First-principles data

CSi$_3$ (space group P3m1) by PBEsol → a-axis length 3.360 Å, unit-cell parameter c 5.925 Å, ρ 2.759 g/cm³, avg. NN distance r$_{NN}$ 2.021 Å, shortest C–X distance (X in the first shell) 1.914 Å, distance from C to its farthest first-shell neighbor 2.013 Å
Sr$_2$ZrTiO$_6$ (space group I4/m) by PBEsol → a-axis length 5.615 Å, unit-cell parameter c 8.078 Å, ρ 5.351 g/cm³, avg. NN distance r$_{NN}$ 2.100 Å
Li$_2$TaNbO$_6$ (space group R$\bar{3}$), biaxially strained by -1% in the (0001) plane by PBEsol → a-axis length 5.110 Å, unit-cell parameter c 13.82 Å, ρ 6.114 g/cm³, avg. NN distance r$_{NN}$ 1.965 Å, shortest Ta–X distance (X in the first shell) 1.981 Å, distance from Ta to its farthest first-shell neighbor 1.981 Å
Mg$_2$CoNb$_2$O$_8$ (space group C2/c) by PBE+U → a-axis length 19.15 Å, unit cell dimension b 6.010 Å, unit-cell parameter c 5.183 Å, lattice angle β of the conventional cell 90.40 deg
Bi$_4$O$_4$SeTe (space group C2/m) by PBE → a-axis length 13.24 Å, unit cell dimension b 3.976 Å, unit-cell parameter c 7.953 Å, ρ 9.185 g/cm³, avg. NN distance r$_{NN}$ 2.549 Å, lattice angle β of the conventional cell 107.1 deg
CoAuIn4 (space group R-3m), +1.2% biaxial strain in the (10-10) plane by PBE → a-axis length 4.511 Å, unit-cell parameter c 22.78 Å, ρ 8.773 g/cm³, avg. NN distance r$_{NN}$ 2.694 Å, shortest In–X distance (X in the first shell) 2.632 Å, distance from In to its farthest first-shell neighbor 3.223 Å
Na4SiO4 (space group P-1), -3% uniaxial strain along [010] by PBE → a-axis length 5.647 Å, unit cell dimension b 5.486 Å, unit-cell parameter c 8.620 Å, ρ 2.591 g/cm³, avg. NN distance r$_{NN}$ 1.960 Å, shortest Na–X distance (X in the first shell) 2.304 Å; vs measured: Na4SiO4 (P-1): a = 5.576 Å (on the paper's own axes); unstrained Na4SiO4 (P-1): density 2.5 g/cm³
NaY$_2$CuS$_4$ (space group Cmcm), uniaxial [001] strain of +1.5% by PBEsol → a-axis length 3.849 Å, unit cell dimension b 12.78 Å, unit-cell parameter c 13.67 Å, ρ 3.877 g/cm³, avg. NN distance r$_{NN}$ 2.534 Å, shortest Y–X distance (X in the first shell) 2.684 Å
Be$_{15}$Nb$_6$Ni$_8$ (space group Fm$\bar{3}$m) by PBE → a-axis length 10.71 Å; vs measured: a = 10.73 Å (G phase, Mg6Cu16Si7 type)
cubic SnO$_2$ (space group Pa$\bar{3}$) by PBE → a-axis length 5.175 Å, ρ 7.223 g/cm³, avg. NN distance r$_{NN}$ 2.113 Å, smallest separation between any tin atom and another atom 2.113 Å; vs measured: SnO2 (cassiterite, P42/mnm): density 6.99 g/cm³ (gem-quality mineral)
Mo$_5$Ge$_3$ (space group I4/mcm) by PBE → a-axis length 9.892 Å, unit-cell parameter c 4.994 Å, ρ 9.482 g/cm³, avg. NN distance r$_{NN}$ 2.571 Å, shortest Ge–X distance (X in the first shell) 2.497 Å, distance from Ge to its farthest first-shell neighbor 2.839 Å; vs measured: a = 9.845, c = 4.965 Å (single crystal, single-crystal diffraction)
Ga2S2Se (space group P-3m1), at 4 GPa by PBE+D3(BJ) → a-axis length 3.611 Å, unit-cell parameter c 9.238 Å, ρ 4.498 g/cm³, ΔV/V$_0$ -7.969 %